First-principles data

When Au2BaSiSe4 (space group I222) is calculated with HSE06, the calculated widest gap near the Fermi level is 1.652 eV and the calculated gap between filled and empty levels is 1.652 eV.
We ran PBEsol on CuPbSrO2F2 (space group Cmcm) and found that its formation energy is -2.05 eV/atom.
We ran vdW-DF3-opt1 on Ag6SbAsO8 (space group P23) and found that its density of states within about 0.4 eV of the Fermi level is 0.369 states/eV per atom.
When a film, in (010) orientation, of Ir2CaB2 (about 9 Å thick, with Gd for the outermost Ca) is calculated with HSE12s, the density of states within about 0.2 eV of the Fermi level is 0.261 states/eV per atom, the spin polarisation near the Fermi level is 2.28 % and the largest spin moment on one atom is 7.095 μB.
We ran r2SCAN on CoIr3Si2 (space group Pmc2_1) and found that its lattice constant a is 3.943 Å, its lattice constant b is 7.449 Å and its lattice constant c is 5.305 Å.
We ran PBEsol on Cd2BiSbAs2O10 (space group P1) and found that its calculated band gap is 2.53 eV.
We ran PBEsol on VTi2Si2Ge (space group Cmmm) and found that its volume is 14.0 Å³/atom.
We ran PBEsol on WMoSr4O8 (space group Cmmm) (remark: doubtful) and found that its volume is 13.9 Å³/atom.
As measured, WSe2 (P63/mmc) has a band gap of 1.2 eV (2H). When 2H-WSe2 is calculated with DD-r2SCANH, the calculated widest gap near the Fermi level is 1.526 eV and the calculated gap between filled and empty levels is 1.526 eV.
Experiment gives RhNb (Pmma) a volume of 15.25 Å³/atom (diffraction). When RhNb (space group Pmma) is calculated with r2SCAN+rVV10, the volume is 15.6 Å³/atom.
When a (100) slab of NiTiBaAs2 (space group I-4m2) (6.0 Å film) is calculated with PBEsol, the surface energy is 1.33 J/m2.
When a neutral germanium-site vacancy (next to 1 Ge and 3 Si) in SnGe4Si9 (space group R3m) (42-atom cell) is calculated with LDA, the density of states within about 0.4 eV of the Fermi level is 0.154 states/eV per atom.
When a neutral selenium-site vacancy in In2CuLiSe4 (space group I-42m) (32-atom cell, from the pure elements) is calculated with PET-OMat-S+D3(BJ) (machine-learned potential), the formation energy is 2.39 eV.
When a (110) slab of InRhRuTi (space group F-43m) (8.8 Å film) is calculated with r2SCAN+SOC, the density of states within about 0.2 eV of the Fermi level is 0.533 states/eV per atom.
When ordered Ta0.5Nb2.5Ir (space group P-4m2) is calculated with r2SCAN, the lattice constant a is 5.140 Å and the lattice constant c is 5.166 Å.
We ran PBEsol+DMFT on a (11-20) slab of Cu2NiCo (space group P3m1) (3.7 Å film) and found that its largest lasting moment of a d shell in the paramagnet is 1.508 μB, its largest instantaneous moment of a d shell is 1.831 μB and its mass enhancement of the quasiparticles is 4.053.
We ran r2SCAN on a neutral indium-on-ytterbium antisite in In5CoYb (space group P4/mmm) (28-atom cell) (remark: doubtful: the average over energy may be far from the value at the Fermi level itself, and can even change the other way) and found that its density of states within about 0.4 eV of the Fermi level is 1.066 states/eV per atom.
As measured, undoped GaBa2LiS4 (P21/m) has a band gap of 3.54 eV (diffuse reflectance). When an arsenic dopant on a sulfur site (site 1 of 3) in GaBa2LiS4 (space group P2_1/m) (1 in 16) is calculated with HSE06, the calculated widest gap near the Fermi level is 1.351 eV, the calculated gap between filled and empty levels is 1.351 eV, the net spin moment of the cell is 1 μB and the largest spin moment on one atom is 0.405 μB.
When a (11-20) slab of Al3Cu2Ag3 (space group R3m) (7.1 Å film) is calculated with HSE12s (remark: doubtful: it includes the strain energy of another functional's geometry), the surface energy is 0.97 J/m2.
We ran PBEsol on B5PAs2Sb2 (space group Imm2) and found that its calculated band gap is 0.29 eV.
When Mn2NiCoCa6O12 (space group R32) is calculated with mBEEF (remark: not the ground state), the largest spin moment on one atom is 2.718 μB.
We ran PET-MAD-S 1.6 (machine-learned potential) on a neutral tellurium-site vacancy (site 2 of 2) in Sc2Te3 (space group C2/m) (30-atom cell, Te-rich) and found that its formation energy is 2.88 eV.
When a (101) slab of Ni4CaSi2 (space group I4/mcm) (7.6 Å film) is calculated with r2SCAN, the mean distance to the nearest neighbour is 2.377 Å, the distance between the film's outermost nuclei is 7.027 Å and the shortest distance between two atoms is 2.272 Å.
We ran PBEsol+U on neutral interstitial cobalt in CoSrAsO6 (space group P312) (27-atom cell) and found that its net spin moment of the cell is 11 μB and its largest spin moment on one atom is 2.749 μB.